Simulation summary

With r²SCAN, we obtain for intermetallic SrCaSn (space group Pnma, orthorhombic) a net magnetic moment μ of 0.0 μ_B/atom.

Calculations on the (101) surface of VNi (space group P4/mmm) (no spin) with PBE yield an E_surf of 2.5 J/m^2.

Calculations on NaGdO2 (sodium gadolinium oxide) (space group I41/amd, tetragonal) with r²SCAN yield a maximum local moment m_max of 6.86 μB, a magnetic polarization J of 0.00 T and a magnetic energy difference ΔE = E_other − EFM (lowest-energy other order) of -6 meV per magnetic atom.

With r²SCAN, we obtain for Heusler Co2MnGe a maximum local moment m_max of 3.17 μB, a magnetic polarization J of 1.27 T, a Fermi-level spin polarization magnitude of 80 % and a magnetic energy difference ΔE = E_other − EFM (lowest-energy other order) of 150 meV per magnetic atom. Experiment gives Co2MnGe (Fm-3m) an ordered moment of 3.25 μB (for Mn, XMCD) and a saturation magnetisation of 1.259 T (L21).

With r²SCAN, we obtain for perovskite potassium magnesium trifluoride (space group Pm-3m, cubic) a self-trapped hole (STH) level above Ev of 4.05 eV and an energy gain upon hole self-trapping of 1.34 eV.

Calculations on the −1 charge state of defect configuration 50469e in GaN (1 C added, 2 N removed) with our DFT code (PBEsol) yield an energy relative to the starting structure of 0.09 eV.

With r²SCAN, we obtain for lithium cesium molybdate (space group I-4, tetragonal) a ΔHf of -2.3 eV/atom.

With r²SCAN+rVV10, we obtain for KPtH (space group I4/mmm) a volume of 19 Å^3/atom.

With r²SCAN, we obtain for SrRu3C (space group Pm-3m) a volume of 15 Å^3/atom.

Calculations on half-Heusler titanium cobalt antimonide with r²SCAN+rVV10 yield a ΔHf of -0.7 eV/atom.

With VASP (LDA), we obtain for a recoiling cadmium atom in +1.5%-strained InP a minimum incident electron energy to displace an atom of 274 keV, an E_f(FP) of 3.52 eV, an activation energy Ea for return to the lattice site of 0.364 eV and a relaxation volume ΔV per pair of -6.68 Å^3.

With BEEF-vdW against the same mixture, we obtain for Rh7Ga8 (space group Pm-3m) (compare: mixture) a BEEF-vdW energy relative to the mixture of competing phases of 27 meV per atom.